Crystal; Space group; System; lab value; Method; Remark; Result
Janus PtSSe; P3m1; -; -; MACE-MPA-0 (machine-learned potential); doubtful: it includes the strain energy of another functional's geometry; ΔEf -0.31 eV/atom
WMoGe2Si2; C2/m; (100) face, 8.1 Å slab; -; PBE; -; specific surface energy 1.80 J m⁻²
GeC; P6_3/mmc; 2D sheet, 4-layer slab; -; rev-vdW-DF2; -; electron affinity 4.49 eV
CuInSSe; R3m; (11-20) face, 4.0 Å slab; bulk CuInSSe (alloy, I-42d): band gap = 1.2 eV; PBE; -; computed E_gap 1.40 eV
beta-HgS; F-43m; (110) face, 8.3 Å slab; -; PBEsol; -; electron affinity 4.83 eV
2H delafossite AuAlO2; -; (11-20) face, 4.4 Å slab; -; PBE; -; electron affinity 4.08 eV
Si4Ge3Sn; P3m1; neutral point defect V_Si (next to 4 Si), 32-site supercell; -; r2SCAN; -; density of states within about 0.4 eV of the Fermi energy 0.176 states/eV per atom
Ga3P2As; P3m1; point defect Fe_Ga (next to 4 P), 1-in-12 replacement; -; PBEsol; -; "a-axis length 3.873 angstrom; cell parameter along the c axis 9.487 angstrom; mean dopant–neighbour distance over the 4 closest atoms 2.217 angstrom; per-atom volume change ΔV/V0 -1.762 %"
α-WO3; P4/ncc; (100) face, 10.7 Å slab; bulk WO3 (P21/c): smallest direct gap = 3.5 eV (direct optical gap, photoelectrochemical); PBE; -; computed Eg (direct) 1.436 eV
MgCdS2; P3m1; (11-20) face, 4.1 Å slab; -; HSE06@PBE; -; computed Eg (direct) 3.907 eV
3R-WS2; R3m; neutral point defect V_S (site 2 of 2), 36-site supercell; undoped WS2 (3R, R3m): optical gap = 2.07 eV; PBE+D3(BJ); -; "computed widest DOS gap near the Fermi level EF 0.558 eV; computed occupied-unoccupied gap 0.558 eV"
Hf2N2ClBr; R3m; 2D sheet, 2-layer slab; -; r²SCAN+rVV10; doubtful; E_vac − E_VBM 6.39 eV